Computed values

Formula & Symmetry & Case & Theory & Remark & Result & experiment \\
\hline
tetragonal Y2AgAl7 & P-4m2, #115 & - & r2SCAN+SOC & - & electronic density of states near the Fermi level (within about 0.2 eV) 0.334 states/eV per atom & - \\
Ti3NbN4 & Pm-3m & - & GGA-PBEsol & without LO-TO splitting & top zone-centre optical mode 580 1/cm & - \\
rhombohedral TaO & R-3m, #166 & under 16 GPa pressure & GGA-PBEsol & - & lowest optical phonon frequency at Γ (imaginary shown as negative) 235.9 1/cm & - \\
c-BAs & - & under 6 GPa pressure & HLE16 & - & mean clamped-ion dielectric constant 8.984; n_∞ (orientational average) 2.997; birefringence n_∥ − n_⊥ relative to the optic axis 0.000 & BAs (F-43m) at ambient pressure: refractive index 3.02 (single crystal, at 778 nm, Brewster angle) \\
HfTiW & Imma & - & HSE & - & electronic density of states near the Fermi level (within about 0.2 eV) 1.307 states/eV per atom & - \\
β-Sn & - & - & PBEsol+D3(BJ) & - & average volume per atom 25.8 Å³/atom & volume 27.05 Å³/atom (diffraction) \\
monoclinic HfReSn2S8 & C2/m, #12 & - & GAM & - & average volume per atom 23.9 Å³/atom & - \\
In4Al2AsBi5 & P3m1 & - & PET-MAD-S 1.6 (machine-learned potential) & without LO-TO splitting & top zone-centre optical mode 285 1/cm & - \\
monoclinic ordered Ga1.5Al0.5NP & Cm, #8 & +0.75% axial strain in the [010] direction & SCAN & - & calculated E_gap 0.51 eV & - \\
tetragonal CaTiPt2Ga & I-4m2, #119 & - & r²SCAN & - & lowest optical phonon frequency at Γ (imaginary shown as negative) 95.08 1/cm & - \\
BaCu2Si & R-3m & - & GGA-PBEsol & - & compression modulus 65 GPa & - \\
orthorhombic CdAsP & I2_12_12_1, #24 & - & vdW-DF3-opt2 & - & average volume per atom 23.8 Å³/atom & - \\